Computed values

We ran HSE on tetragonal LaOF and found that its computed lowest direct bandgap is 6.609 eV.
We ran GGA-PBEsol on ZrAl2CaO6 (No. 44) and found that its computed lowest direct bandgap is 3.611 eV.
We ran LDA (VWN) on WMoS4 (P-3m1) (+1% biaxial strain in the (0001) plane) and found that its computed lowest direct bandgap is 1.422 eV. When unstrained Mo0.5W0.5S2 (alloy, P63/mmc) is measured, the smallest direct gap is 1.86 eV (300 K, A exciton transition energy, exciton binding not added).
We ran HSE06@PBE on Si2GeO6 (No. 5) ((010) plane strained biaxially by +0.8%) and found that its computed lowest direct bandgap is 6.618 eV.
When ordered HgSe0.4Te0.6 (No. 160) is calculated with PBE0, the computed lowest direct bandgap is 0.166 eV.
When HfCl4 (No. 13) (+1.5% biaxial strain parallel to (001), zero out-of-plane strain) is calculated with PBE0@PBE, the computed lowest direct bandgap is 6.303 eV.
We ran HSE on anatase TiO2 and found that its computed lowest direct bandgap is 3.965 eV. Experimentally, it has a smallest direct gap of 3.98 eV (anatase, experiment quoted from earlier work).
When CaCl2-type PtO2 is calculated with DFT-LDA, the computed lowest direct bandgap is 0.784 eV.
We ran r2SCAN+D3(BJ) on zinc-blende InP (No. 216) and found that its computed lowest direct bandgap is 1.121 eV. As measured, it has a band gap of 1.34 eV (zinc blende, 300 K).
We ran HSE06@PBE on α-GaN ((10-10) plane strained biaxially by +2.4%) and found that its computed lowest direct bandgap is 2.476 eV. When unstrained GaN (hexagonal, P63mc) is measured, the band gap is 3.4 eV.
When O3-ScNaO2 (No. 166) is calculated with AM05, the computed lowest direct bandgap is 4.707 eV.
When PdPtRb4C4 (No. 164) ((0001) plane strained biaxially by +1.5%) is calculated with PBE0@PBE, the computed lowest direct bandgap is 2.968 eV.
When YScAlN3 (Imm2) is calculated with r²SCAN, the computed lowest direct bandgap is 1.540 eV.
When NbNaO3 (No. 160) is calculated with HSE, the computed lowest direct bandgap is 4.957 eV. Experimentally, NbNaO3 (Pbcm) has a smallest direct gap of 4.45 eV (295 K, spectroscopic ellipsometry).
We ran GW (G₀W₀@PBE) on SnTiCa2O6 (No. 225) and found that its computed lowest direct bandgap is 5.221 eV.
When HfTiZr2O8 (I-42m) is calculated with GW (G₀W₀@PBE), the computed lowest direct bandgap is 5.433 eV.